First-principles data

At the PBEsol level, monoclinic La<sub>4</sub>NiPt<sub>3</sub>Sn<sub>2</sub> (Cm) (+2% equibiaxial strain in (010)) shows an atomic volume of 24.1 Å^3/atom.
At the rMS-RPBEl level, trigonal CdSiSe (P3m1) (at a pressure of 1 GPa) shows an atomic volume of 21.1 Å^3/atom.
According to EAM (force field), FeCo9Pt2 (P3m1) (+2% biaxial strain in the (11-20) plane) has an atomic volume of 11.9 Å^3/atom.
According to r2SCAN, monoclinic CaCoF<sub>5</sub> (C2/m) has an atomic volume of 14.5 Å^3/atom.
According to PBEsol, orthorhombic Cd<sub>6</sub>S<sub>5</sub>Se (C222) has an atomic volume of 25.2 Å^3/atom.
According to r2SCAN, tetragonal BaLaTi<sub>2</sub>O<sub>6</sub> (P4/mmm) (at a pressure of 20 GPa) has an atomic volume of 11.4 Å^3/atom.
According to PBEsol, TiCr2NbO8 (C222) (at 6 GPa) has an atomic volume of 11.0 Å^3/atom.
At the rVV10 level, monoclinic C<sub>8</sub>H<sub>4</sub>N<sub>2</sub> (P2<sub>1</sub>/c) shows an atomic volume of 10.9 Å^3/atom. As measured, C8H4N2 (P21/c) has a volume of 11.77 Å³/atom (293 K, diffraction).
According to SevenNet-0 (machine-learned potential), tetragonal TiFeCoSi (P4<sub>2</sub>22) has an atomic volume of 11.6 Å^3/atom.
According to r2SCAN, orthorhombic gallium tantalate (GaTaO<sub>4</sub>) (Cmmm) has an atomic volume of 10.9 Å^3/atom.
According to r2SCAN, monoclinic Ir<sub>3</sub>TiAl<sub>4</sub> (P2/m) has an atomic volume of 14.1 Å^3/atom.
At the r2SCAN+rVV10 level, Sn2ZrS4Te2 (P-3m1) (-2.25% uniaxial strain along [11-20]) shows an atomic volume of 25.8 Å^3/atom.
At the r2SCAN+D3(BJ) level, rhombohedral TiSHCl (R3m) shows an atomic volume of 14.6 Å^3/atom.
According to r2SCAN+D4, rhombohedral Sb<sub>4</sub>Te<sub>3</sub> (R-3m) (uniaxially strained by -1.5% along [11-20]) has an atomic volume of 32.3 Å^3/atom.
According to r2SCAN, Rb2ScSbTe4 (P2/m) has an atomic volume of 36.1 Å^3/atom.
According to r2SCAN, triclinic ScGaV<sub>2</sub>O<sub>8</sub> (P-1) has an atomic volume of 10.2 Å^3/atom.
According to PBEsol, tetragonal CZTS (Cu<sub>2</sub>ZnSnS<sub>4</sub>) (I-4) has an atomic volume of 19.4 Å^3/atom. In experiments on it, the volume is 20.02 Å³/atom (293 K, diffraction).
At the rev-vdW-DF2 level, Co2Ga2S5 (P63/mmc) shows an atomic volume of 17.4 Å^3/atom.
At the BEEF-vdW level, tetragonal Sn<sub>3</sub>SeTe<sub>2</sub> (I4/mmm) (at a pressure of 3 GPa) shows an atomic volume of 30.3 Å^3/atom.
According to r2SCAN+D3(BJ), triclinic C<sub>3</sub>H<sub>5</sub>N<sub>9</sub> (P-1) (-2% equibiaxial strain in (001)) has an atomic volume of 9.4 Å^3/atom. Measurements on unstrained C3H5N9 (P-1) find a volume of 9.92 Å³/atom (150 K, diffraction).
According to rVV10, C2P2O6Te2 (C2/c) (at 6 GPa) has an atomic volume of 12.3 Å^3/atom.
At the PET-OMat-S (machine-learned potential) level, triclinic Ta<sub>5</sub>VRhNi (P1) shows an atomic volume of 16.3 Å^3/atom.
At the r2SCAN level, tetragonal KNa<sub>2</sub>VSe<sub>4</sub> (I-42m) shows an atomic volume of 29.3 Å^3/atom.
At the r2SCAN level, cubic ZrNH (F-43m) shows an atomic volume of 10.5 Å^3/atom.
At the r2SCAN+rVV10 level, CsCl-type iron monosilicide (+0.5% equibiaxial strain in (111)) shows an atomic volume of 10.1 Å^3/atom.
At the r2SCAN level, TaVN (P4/nmm) shows an atomic volume of 11.6 Å^3/atom.
At the r2SCAN level, tetragonal LaZnAl<sub>2</sub>Ge (I4mm) shows an atomic volume of 19.9 Å^3/atom.
According to PBEsol, tetragonal CuInSeS (P-4) has an atomic volume of 22.4 Å^3/atom.
At the PBEsol level, tetragonal Ti<sub>6</sub>C<sub>2</sub>O (P4<sub>2</sub>/mnm) shows an atomic volume of 12.5 Å^3/atom.
According to PBEsol, trigonal Hg<sub>3</sub>Zn<sub>3</sub>SSe<sub>5</sub> (P3m1) has an atomic volume of 25.0 Å^3/atom.
According to PET-OMat-S (machine-learned potential), tetragonal ScBiS (P4/nmm) has an atomic volume of 24.0 Å^3/atom.
According to EAM (force field), orthorhombic Ni<sub>5</sub>Al (Pmmn) has an atomic volume of 11.6 Å^3/atom.